Ni$_{6}$FeCr [#123]; MEAM (force field); volume: 11.2 Å³ per atom
Ti4CoNi3Si4 [Pm], -3% uniaxial strain along [010]; r2SCAN meta-GGA; density of states N(E) averaged over approximately E$_{F}$ ± 0.4 eV: 0.573 states/eV per atom; strain energy: 7.287 meV/atom; applied uniaxial stress (σ > 0 for tension): -5.754 GPa
CdCu$_{2}$GeS$_{2}$Te$_{2}$ [#40]; MACE-MPA-0 (machine-learned potential); volume: 24.7 Å³ per atom
PbInTi$_{4}$N$_{2}$ [#187]; r2SCAN-L; density of states N(E) averaged over approximately E$_{F}$ ± 0.2 eV: 0.665 states/eV per atom
CaTe [R-3m]; HSE06+D3(BJ); volume: 39.6 Å³ per atom; vs expt.: CaTe (Fm-3m): volume 31.93 Å³/atom (diffraction)
Ni7Al [I4/mmm]; SevenNet-l3i5 (machine-learned potential); elastic modulus C$_{44}$: 111.0 GPa; ν$_{VRH}$: 0.332; speed of sound (longitudinal, polycrystalline): 5.944 km/s; aggregate shear-wave velocity V$_{S}$: 2.979 km/s; Debye temperature from elastic wave velocities: 447.6 K
V$_{8}$Ti$_{3}$HfN$_{4}$ [#107]; r2SCAN meta-GGA; calculated density: 6.810 g/cm3; mean NN distance: 2.140 Å; a: 4.340 Å; c lattice constant: 20.34 Å; average distance from the Hf site to its 5 nearest neighbors: 2.165 Å
C6H8Al2O4 [P-1]; evGW@r2SCAN; theoretical energy gap: 5.56 eV
NbZr$_{5}$C$_{5}$ [#12], -0.75% uniaxial strain along [001]; DFT (PBEsol); density of states N(E) averaged over approximately E$_{F}$ ± 0.4 eV: 0.333 states/eV per atom; strain energy: 0.856 meV/atom; applied uniaxial stress (σ > 0 for tension): -2.724 GPa
C$_{14}$H$_{8}$Hg$_{2}$I$_{4}$S$_{6}$ [#2], +0.75% biaxial strain in the (001) plane; HSE06+D3; a: 8.187 Å; unit-cell parameter b: 8.412 Å; c lattice constant: 10.48 Å; calculated density: 3.262 g/cm3; mean NN distance: 1.533 Å; shortest Hg–neighbor distance in the first coordination shell: 2.539 Å; vs expt.: C14H8Hg2I4S6 (P-1): a = 7.863, b = 8.193, c = 10.465 Å (single crystal, 100 K, single-crystal X-ray diffraction, on the paper's own axes)
Ge$_{2}$Si$_{2}$C [#44]; PET-OMat-S (machine-learned potential); heat of formation: 0.37 eV atom⁻¹
AlPd$_{2}$Si [#14]; HISS+SOC; theoretical energy gap: 0.00 eV
Al$_{2}$HgTe$_{4}$ [#111]; DFT-LDA; volume: 30.6 Å³ per atom
SnPd$_{2}$Pt [#123]; DFT (PBEsol); volume: 15.8 Å³ per atom
LaTlSeTe [R3m]; DFT (PBEsol); hole effective mass m$_{h}$* harmonically averaged over directions: 0.284 mₑ
Sn$_{2}$ScNaO$_{6}$ [#146]; WC (remark: doubtful); hole effective mass m$_{h}$* harmonically averaged over directions: 3.342 mₑ
Cd$_{2}$Ag$_{3}$CuGe$_{2}$S$_{4}$Se$_{4}$ [#5]; HSE06 hybrid DFT; heat of formation: -0.43 eV atom⁻¹
ordered In$_{0.6}$Al$_{0.4}$P [#166]; MS1; density of states N(E) averaged over approximately E$_{F}$ ± 0.2 eV: 0.433 states/eV per atom
ZnCu$_{2}$CdSc$_{4}$ [#166], -0.75% biaxial strain in the (0001) plane; r2SCAN meta-GGA; volume: 18.4 Å³ per atom
cubic barium metatitanate [#221]; QSGW; theoretical minimum direct band gap: 4.080 eV; vs expt.: band gap 3.41 eV (thermal gap from high-temperature equilibrium conductivity (above 600 C), conductivity minimum vs PO2)
ScGdP$_{2}$ [#166]; MACE-MPA-0 (machine-learned potential); elastic modulus C$_{44}$: 72.50 GPa; ν$_{VRH}$: 0.206; speed of sound (longitudinal, polycrystalline): 5.740 km/s; aggregate shear-wave velocity V$_{S}$: 3.491 km/s; Debye temperature from elastic wave velocities: 416.0 K
VPdPt [Fddd]; PET-OMat-S (machine-learned potential); shear modulus (VRH average): 89.28 GPa; Young's modulus E in the Hill approximation: 234.2 GPa; highest Γ-point phonon frequency of the simulation cell: 231.9 cm⁻¹; relative energy vs. Pmmm ordering: -8.645 meV/atom; ν$_{VRH}$: 0.312; speed of sound (longitudinal, polycrystalline): 4.936 km/s
W$_{5}$S$_{8}$ [#12]; DFT (PBEsol); density of states N(E) averaged over approximately E$_{F}$ ± 0.4 eV: 0.505 states/eV per atom
CdPb$_{4}$S$_{4}$Te [#87]; DFT (PBEsol); heat of formation: -0.47 eV atom⁻¹
GaAgCuBO$_{4}$ [#82]; r2SCAN meta-GGA; density of states N(E) averaged over approximately E$_{F}$ ± 0.2 eV: 0.475 states/eV per atom
Nb$_{2}$LaNaO$_{6}$ [#123]; DFT (PBEsol); heat of formation: -2.80 eV atom⁻¹
RhMn$_{5}$ [#38]; DFT (PBEsol); density of states N(E) averaged over approximately E$_{F}$ ± 0.2 eV: 1.216 states/eV per atom
Al$_{2}$PtCo$_{3}$ [#8]; optB88-vdW (remark: doubtful: it includes the strain energy of another functional's geometry); heat of formation: -0.35 eV atom⁻¹
Pb$_{7}$SnSe$_{4}$Te$_{4}$ [#6], -1.6% biaxial strain in the (010) plane; rev-vdW-DF2; strain energy: 4.553 meV/atom; average in-plane normal stress (+ tensile, − compressive): -1.465 GPa
LiAgBa$_{2}$Te$_{2}$F$_{2}$ [#115], +4.5% shear strain between [001] and [100]; r2SCAN meta-GGA; median of the optical transition energies: 5.323 eV; strain energy: 4.498 meV/atom; shear stress component: 1.276 GPa
common salt [#160], +3% biaxial strain in the (11-20) plane, other dimensions held; DFT (PBEsol); electron effective mass: 0.49 mₑ
In2Ga3AlAs6 [C2], C2 order with 36% unlike pairs; PET-OMat-S (machine-learned potential); relative energy vs. C222 ordering: -0.713 meV/atom